Q: What does DFT-r2SCAN give for HoMoO4Cl in C2/m (remark: without LO-TO splitting)?
A: The highest zone-center phonon frequency is 971 cm-1.

Q: What does DFT-r2SCAN give for LiInGeO4 in Pnma (remark: without LO-TO splitting)?
A: The highest zone-center phonon frequency is 839 cm-1.

Q: What does DFT-r2SCAN give for HfSiS in P4/nmm (remark: without LO-TO splitting)?
A: The highest zone-center phonon frequency is 359 cm-1.

Q: What does r2SCAN+U+rVV10 give for TlYVCl6 in P-31c (remark: without LO-TO splitting)?
A: The highest zone-center phonon frequency is 316 cm-1.

Q: What does r2SCAN+U+rVV10 give for Rb2FeI4 in P21 (remark: without LO-TO splitting)?
A: The highest zone-center phonon frequency is 208 cm-1.

Q: What does DFT-r2SCAN give for EuTl2 in P63/mmc (remark: without LO-TO splitting)?
A: The highest zone-center phonon frequency is 111 cm-1.

Task: estimate the DFT-r2SCAN result for SnO2 in Pbcn (remark: without LO-TO splitting).
Answer: highest zone-center phonon frequency 757 cm-1
In experiments on SnO2 (rutile, P42/mnm), the highest zone-centre phonon is 782 cm⁻¹ (single crystal, B2g, Raman active).

Q: What does r2SCAN+rVV10 give for MnRhSe2 in Pmm2 (remark: without LO-TO splitting)?
A: The highest zone-center phonon frequency is 262 cm-1.

Q: What does DFT-r2SCAN give for FeRuTe4 in P2/m (remark: without LO-TO splitting)?
A: The highest zone-center phonon frequency is 261 cm-1.

Q: What does r2SCAN+rVV10 give for TlHg5Cl11 in C2/m (remark: without LO-TO splitting)?
A: The highest zone-center phonon frequency is 354 cm-1.

Task: estimate the DFT-r2SCAN result for kieserite (MgSO4·H2O) (remark: without LO-TO splitting).
Answer: highest zone-center phonon frequency 3327 cm-1
Experimentally, it has a highest zone-centre phonon of 3367 cm⁻¹ (powder, 295 K, FTIR transmission in KBr).

Task: estimate the r2SCAN+U result for SrCaFe(PO4)2 in P-1 (remark: without LO-TO splitting).
Answer: highest zone-center phonon frequency 1138 cm-1